{"formula": "orthorhombic Mg2Pb3S4Se", "sg": "Imm2, #44", "xc": "PBEsol", "V/N [Å^3/atom]": 23.1}
{"formula": "trigonal AlB2P2Sb", "sg": "P3m1, #156", "xc": "MACE-MPA-0 (machine-learned potential)", "V/N [Å^3/atom]": 16.9}
{"formula": "rhombohedral LaBiFe2O6", "sg": "R32, #155", "case": "P = 2.5 GPa", "xc": "SevenNet-l3i5 (machine-learned potential)", "V/N [Å^3/atom]": 11.9}
{"formula": "hexagonal CSiO4", "sg": "P-6m2, #187", "xc": "LDA", "V/N [Å^3/atom]": 13.1}
{"formula": "tetragonal PdAuAg6", "sg": "P4/mmm, #123", "case": "ε_biax = -2.4% in the (001) plane", "xc": "vdW-DF-cx", "V/N [Å^3/atom]": 16.5}
{"formula": "hexagonal NaZn2", "sg": "P6/mmm, #191", "xc": "r2SCAN", "V/N [Å^3/atom]": 18.5}
{"formula": "hexagonal Mg10ZnPb", "sg": "P-62m, #189", "xc": "PET-OMat-S (machine-learned potential)", "V/N [Å^3/atom]": 22.6}
{"formula": "tetragonal bismuth oxysulfide", "sg": "I4/mmm, #139", "xc": "PET-OMat-S (machine-learned potential)", "V/N [Å^3/atom]": 18.1}
{"formula": "Ga5AsSb4", "sg": "Imm2", "xc": "MACE-MPA-0 (machine-learned potential)", "V/N [Å^3/atom]": 28.6}
{"formula": "orthorhombic sodium disilicate", "sg": "Ccc2, #37", "case": "ε_biax = -0.5% in the (001) plane", "xc": "PBE", "V/N [Å^3/atom]": 14.1, "experimental value": "unstrained Na2Si2O5 (P21/c): volume 12.80 Å³/atom (diffraction)"}
{"formula": "ilmenite-type zinc metastannate", "sg": "R-3, #148", "xc": "PET-OMat-S (machine-learned potential)", "V/N [Å^3/atom]": 11.9}
{"formula": "trigonal NbMoS2Se2", "sg": "P3m1, #156", "xc": "optB88-vdW", "V/N [Å^3/atom]": 20.8}
{"formula": "rhombohedral Na2Mn3InO8", "sg": "R-3m, #166", "xc": "PBE+U", "V/N [Å^3/atom]": 12.3}
{"formula": "trigonal HfSSe", "sg": "P3m1, #156", "case": "P3m1 configuration, 50% heteroatomic pairs", "xc": "PET-MAD-S 1.6+D3(BJ) (machine-learned potential)", "V/N [Å^3/atom]": 23.6}
{"formula": "monoclinic Ta6CN5", "sg": "P2/m, #10", "case": "P = 6 GPa", "xc": "PBE", "V/N [Å^3/atom]": 10.8}
{"formula": "InB5N6", "sg": "P-62m", "xc": "r²SCAN+D3(BJ)", "V/N [Å^3/atom]": 10.0}